Calculated properties

| compound | symmetry | system | measured | method | remark | result |
|---|---|---|---|---|---|---|
| AgPd2Ge | Fm-3m | keeping the LiPd2Ge lattice | - | PBEsol | - | avg. NN distance r_NN 2.598 Å; average Ag-site bond length (8 nearest neighbors) 2.598 Å |
| aluminum nitride | Fm-3m | - | AlN (F-43m): highest zone-centre phonon 646 cm⁻¹ (film, infrared spectroscopic ellipsometry) | PBE+D3 | without LO-TO splitting | highest optical phonon frequency at Γ 464 cm^-1 |
| GeSi7 | P-43m | biaxial ε_∥ = -1.2%, (001) plane | - | LDA | - | E_strained − E_unstrained 3.167 meV per atom; average in-plane normal stress (+ tensile, − compressive) -2.083 GPa |
| Sr3HfTi2O9 | P4/mmm | at 7.5 GPa | - | HSEsol | - | calculated minimum direct energy gap 3.613 eV |
| GaAlSb2 | Cm | - | - | PBE0@PBE | - | calculated minimum direct energy gap 1.537 eV |
| HgTlAlTe4 | I-4 | - | - | PBEsol | - | density ρ 6.753 g/cc; avg. NN distance r_NN 2.703 Å; cell parameter a 6.098 Å; c 12.46 Å; average Tl-site bond length (4 nearest neighbors) 2.897 Å |
| In4HfZrSi2O14 | Cm | - | - | PBEsol | - | hole effective mass m_h* harmonically averaged over directions 2.578 m0 |
| HfSnO4 | Cmmm | +1.2% [100] uniaxial strain | - | PET-OMAD-S (machine-learned potential) | - | wavenumber of the lowest-lying optical phonon at the Brillouin zone centre (negative if imaginary) 42.84 cm^-1 |